First-principles data

compound & symmetry & system & functional & remark & result & expt. \\
\hline
Ti2VMo2 & - & (0001) film, about 14 Å thick (on the ordered crystal's own axes), with Sc for the outermost Ti & r²SCAN & - & density of states within about 0.2 eV of the Fermi level 0.990 states/eV per atom & - \\
tetragonal SrCaTe4 & P4/nbm & Ca_Te (q = 0), 24 atoms per supercell & PBEsol & - & calculated widest gap near the Fermi level 0.214 eV; calculated gap between filled and empty levels 0.214 eV & - \\
tetragonal Mn2CoAl & P4mm & - & HSE06 & - & net moment 2.2 μB per atom & Mn2CoAl (F-43m): net moment = 0.482 μB/atom (on a polycrystal) \\
tetragonal CdSnBi2 & I-42d & V_Sn (q = 0), 32 atoms per supercell & HSE06 & - & density of states within about 0.4 eV of the Fermi level 0.398 states/eV per atom & - \\
SrScIn & - & (100)-oriented slab, ≈7-Å-thick layer with the outermost In substituted by Mg, indices in the ordered crystal's lattice basis & HSE06 & - & work function 2.9 eV & - \\
monoclinic TiSnTaS6 & Cm & V_S (q = 0) (next to 2 Sn and 1 Ti), 27 atoms per supercell & r2SCAN+D3(BJ) & - & density of states within about 0.4 eV of the Fermi level 0.272 states/eV per atom & - \\
tetragonal W2Ir3RhAl2 & I4mm & - & PBEsol & - & density of states within about 0.4 eV of the Fermi level 0.313 states/eV per atom; shear modulus (Hill average) 173.2 GPa; Young's modulus (Hill average) 433.3 GPa; highest zone-centre vibration of the computed cell 372.8 cm⁻¹; energy of mixing from WRh2Al and WIr2Al in the P4/mmm structure -3.905 meV/atom; Poisson's ratio (Hill average) 0.251 & - \\
tetragonal Zn2SnSiAs4 (100) & I-42m & 5.7 Å thick film & HSE06 & - & ionization potential 5.6 eV & - \\
CrCo2In & Fm-3m & Tl substituting for In, 1 in 8 & HSE06 & - & density of states within about 0.4 eV of the Fermi level 0.446 states/eV per atom; spin polarisation near the Fermi level 6.05 %; net spin moment of the cell 53.15 μB; largest spin moment on one atom 3.247 μB & - \\
NiCo2Pt & P3m1 & - & PBEsol & - & density of states within about 0.4 eV of the Fermi level 1.062 states/eV per atom; spin polarisation near the Fermi level -57.98 %; largest spin moment on one atom 1.798 μB & - \\
Mg2FeGa3 & P63/mmc & (10-10) surface, 13.5 Å film & HSE03 & - & calculated band gap 0.0 eV & - \\
rhombohedral Y3Zn2Al7 & R-3m & Al_Zn (q = 0), 48 atoms per supercell & PBEsol & doubtful & density of states within about 0.4 eV of the Fermi level 0.358 states/eV per atom & - \\